DFT results

compound, space group, system, expt., functional, remark, result
ZnSiO3, "Pnma, No. 62", "neutral vacancy on the O sublattice (4-fold site), 40-atom cell, from the pure elements", -, HSE06, doubtful: it includes the strain energy of another functional's geometry, formation energy 5.78 eV
Al5P3As2, C2, "neutral P vacancy (site 2 of 2), 30-atom cell", -, PBEsol, -, calculated widest gap near the Fermi level 0.754 eV; calculated gap between filled and empty levels 0.069 eV
TiNi2Cu, "P4/mmm, No. 123", "neutral Ni-on-Cu antisite, 32-atom cell, from the pure elements", -, r2SCAN+rVV10, -, formation energy -0.03 eV
LaSeF, P63/mmc, "(11-20) surface, 8.4 Å film", "bulk LaSeF (P63/mmc): band gap 2.81 eV (powder, diffuse reflectance)", HSE06, -, calculated band gap 3.01 eV
Ag, -, "slab cut parallel to the (311) plane, about 10 Å thick, with Pt for the outermost Ag", -, PBEsol, -, mean distance to the nearest neighbour 2.723 Å; height between the outermost atoms 7.966 Å; distance from a replaced site to the nearest atom of the rest of the film 2.696 Å
Pb6STe2Se3, "C2/m, No. 12", -, -, r²SCAN, -, energy of mixing from Pb6STe5 and Pb6SSe5 in the C2/m structure 3.771 meV/atom
MoN, P3m1, "Ge substituting for Mo, 1 in 18", -, r2SCAN+SOC, -, substitution energy 2.50 eV
Cu2Ti3CrS8, "R-3m, No. 166", "Sb at the S position (next to 1 Cu and 3 Ti), 1 in 16", -, r²SCAN, not the ground state, density of states within about 0.4 eV of the Fermi level 0.365 states/eV per atom; largest spin moment on one atom 2.885 μB
Ruddlesden-Popper Sr3Fe2O6, -, "(101) surface plane, 7.5 Å film", -, HSEsol, not the ground state; doubtful: this k-mesh is coarse for a metal, ionization potential 4.69 eV
LiUN2, "I41/amd, No. 141", "O at the N position, 1 in 16", -, HSE06, -, net spin moment of the cell 9 μB; largest spin moment on one atom 1.025 μB
LuPt5P, "P4/mmm, No. 123", -, -, PBEsol, -, calculated band gap 0.00 eV
chalcopyrite CuInTe2, -, "Mn at the In position, 25% Mn", -, LDA+U+SOC, "doubtful: the moment doesn't fit the electron count, so bands are partly filled on this k-mesh", calculated gap between filled and empty levels 0.000 eV
Ru2Pt5AgAl7, "Cm, No. 8", "neutral vacancy on the Pt sublattice (site 5 of 5), 45-atom cell, from the pure elements", -, PBEsol, -, formation energy 1.80 eV
A15 V3Sn, "Pm-3n, No. 223", "Ti at the Sn position, 25% Ti", -, PBEsol, -, density of states within about 0.4 eV of the Fermi level 1.216 states/eV per atom
Cs3PtO4, I4/mmm, -, -, HSE06, doubtful: it includes the strain energy of another functional's geometry, formation energy -0.81 eV per atom
Ni4Zn, "R-3m, No. 166", "(10-11) surface plane, 4.3 Å film", -, PBEsol+SOC, "doubtful: the cells may differ in a second way, such as a distortion that only some of them made, so their differences needn't come from the stated change", work function 4.83 eV